DFT results

1. Ta2S9 (No. 2): AMSET without the carriers' screening of phonons (r2SCAN's bands fitted to HSE06's, with spin-orbit coupling) n-type carrier mobility at 300 K computed with AMSET 14 cm²/(V s), maximum n-type power factor at 300 K (AMSET) 5.7 μW/(cm K²), n-type Seebeck coefficient S (10¹⁹ cm⁻³, 300 K, AMSET) -445 μV K⁻¹, zT_max (n-type, 300 K, assumed κ_lat) 0.16, electron drift mobility along the second-best axis at T = 300 K from AMSET 12 cm²/(V s), electron POP scattering rate at 300 K (undoped crystal) 49.6 per ps
2. GeSeS (P21/c): r2SCANh enthalpy of formation -0.37 eV/atom
3. ordered Hf0.5Zr0.5W2 (No. 216): r²SCAN enthalpy of formation -0.15 eV/atom
4. rhombohedral lanthanum ferrite: r2SCAN+U mean atomic volume 12.2 Å3/atom; vs expt.: LaFeO3 (Pnma): volume = 12.11 Å³/atom (diffraction)
5. Bi2MnScO6 (No. 2): r²SCAN shear modulus 67 GPa, modulus of elasticity 177 GPa
6. NaNbS2 (No. 194), carriers: electrons: a thermal average over PBEsol's bands (fitted to HSE06's) m*_cond (electrons, HSE06 bands) 0.619 m0
7. Sc2Mg3Ni2 (No. 65): r2SCAN with the coupling to phonons Sommerfeld constant from r2SCAN with any spin-orbit coupling correction included 10.64 mJ/(mol K²)
8. Mo2BC (molybdenum borocarbide) (No. 63): r²SCAN logarithmic average phonon frequency ω_log in r2SCAN 14.7 meV, λ_L (clean limit, r2SCAN) 57 nm, intrinsic coherence length ξ_0 from r²SCAN 36 nm, Fermi-surface variation of the superconducting energy gap Δ calculated with r2SCAN 160 %, electron–phonon coupling constant times mean square phonon energy in r2SCAN 769 meV²
9. K2Ce2S5 (No. 64): HSE calculated minimum direct band gap 1.46 eV
10. 211 MAX phase chromium aluminum carbide, (10-12)-oriented surface, nonmagnetic calculation: GGA-PBEsol electron work function 4.13 eV
11. GeTe2 (germanium ditelluride) (No. 164): r2SCAN+D4 maximum plasma frequency over all directions 8.90 eV, ρ_0λ 9.0 10⁻¹⁶ Ω m², ρλ along the best axis 7.5 10⁻¹⁶ Ω m², ρλ figure of merit along the least favorable axis 9.9 10⁻¹⁶ Ω m²
12. LaNi4Cu (P-6m2): r²SCAN enthalpy of formation -0.22 eV/atom; vs expt.: LaNi4Cu (P6/mmm): formation enthalpy = -34.2 kcal/mol (298 K, aluminum solution calorimetry)
13. LiSrB3S6 (No. 9): DD-r2SCANH with spin-orbit coupling calculated band-gap energy 4.74 eV
14. ordered Mg0.5Cd0.25Zn0.25S (No. 121): r²SCAN theoretical density 3.29 g cm⁻³, energy above the convex hull of competing phases 20 meV atom⁻¹, atomization energy per atom 3.48 eV/atom
15. 2H-silicon carbide: at 0 K, r2SCAN largest clamped electro-optic coefficient 0.55 pm/V, max. n³r^S/ε (ε parallel to the field) 0.90 pm/V, maximum clamped electro-optic figure of merit n³r 9.7 pm/V
16. Ti5CN4 (No. 166): r²SCAN width of the photon-energy range with indefinite permittivity 0.00 eV, chroma C* 26, CIELAB lightness 64, a* 23, b* color value (+ yellow, − blue) 12, smallest eigenvalue of the plasma frequency tensor 6.16 eV
17. CoPt4 (No. 139): r²SCAN bulk modulus 254 GPa
18. Ba2CaBi2 (No. 36): r²SCAN shear modulus 13 GPa, modulus of elasticity 34 GPa
19. Li4BaP2 (No. 166): r²SCAN bulk modulus 41 GPa
20. MnFe4Ga (P3m1): r²SCAN bulk modulus 140 GPa
21. Ba3Pd4Sb4 (No. 12): the Boltzmann equation for a metal (r2SCAN, scaled by Ziman's formula, with PBEsol's spin-orbit correction) phonon contribution to the resistivity at 77 K from Ziman's formula with the r2SCAN functional and any spin-orbit coupling (SOC) correction 14.55 μΩ-cm
22. Mn3Fe (Immm): r²SCAN enthalpy of formation 0.05 eV/atom
23. CdNi2TeO6 (No. 146): r2SCAN+U (remark: without scattering by spins) a-axis lattice thermal conductivity κ_lat at 300 K (r2SCAN+U, phonon BTE) 6.64 W m⁻¹ K⁻¹, lattice thermal conductivity along the b axis at 300 K (BTE, r2SCAN+U) 6.64 W m⁻¹ K⁻¹, phonon thermal conductivity in the c direction at 300 K from the BTE with r2SCAN+U force constants 6.07 W m⁻¹ K⁻¹, maximum directional κ_L at 300 K from the r2SCAN+U phonon Boltzmann transport equation 6.64 W m⁻¹ K⁻¹, average lattice thermal conductivity of the isotopically pure crystal at 300 K (BTE, r2SCAN+U) 6.53 W m⁻¹ K⁻¹
24. Sr3Cu4As4 (P-3m1): r2SCAN, with independent particles film extinction coefficient at 248 nm 1.76, film n at 248 nm 2.02
25. olivine LiScGeO4: r2SCAN+U magnetic moment per atom 0.00 μB/atom
26. MgSb2Te4 (No. 166): HSE calculated minimum direct band gap 0.95 eV, calculated fundamental gap including spin–orbit effects 0.67 eV
27. HgGa4P4Se (R3m): HSE calculated minimum direct band gap 1.63 eV, calculated fundamental gap including spin–orbit effects 1.51 eV, theoretical density 5.19 g cm⁻³, energy above the convex hull of competing phases 29 meV atom⁻¹
28. AgCu2(O2)(SO4)2 (P-1): r2SCAN+U (remark: the magnetic order is undecided) maximum on-site magnetic moment 0.76 μB, net magnetization 0.19 T
29. Ac2MnO5 (Pnma): r²SCAN mean atomic volume 13.5 Å3/atom
30. Ru3Al2B2 (No. 65): linear response in r2SCAN electron-phonon coupling constant 0.98
31. chalcopyrite CuBS2, temperature: 600, carriers: holes, doping: 19: r²SCAN second-best-axis μ_p at 600 K computed with AMSET 22 cm²/(V s), polar optical phonon (POP) fraction of intrinsic hole scattering at 600 K 96 %, polar optical phonon scattering rate of holes in the pure crystal at 600 K 49.6 per ps, hole mobility at p = 10¹⁹ cm⁻³ and 600 K (AMSET) 10 cm²/(V s), hole conductivity σ_p from AMSET (10¹⁹ holes/cm³, 600 K) 17 S/cm, AMSET best-axis power factor S²σ at optimal hole doping at 600 K 40.0 μW/(cm K²)
32. BaFe2O4 (barium monoferrite) (No. 36), temperature: 300, grain: 50, mass of: Ba, mass: 55.9: Boltzmann equation in r2SCAN+U, with Ba's mass set to 55.9 (remark: without scattering by spins) b-axis lattice thermal conductivity κ_l at T = 300 K from Boltzmann transport theory in r2SCAN+U, with one element assigned a different mass 2.39 W m⁻¹ K⁻¹, c-axis lattice thermal conductivity at 300 K from the Boltzmann transport equation in r2SCAN+U with the atomic mass of one element modified 2.79 W m⁻¹ K⁻¹, κ_l,avg (grain size 50 nm, T = 300 K, BTE/r2SCAN+U, mass of one species changed) 1.66 W m⁻¹ K⁻¹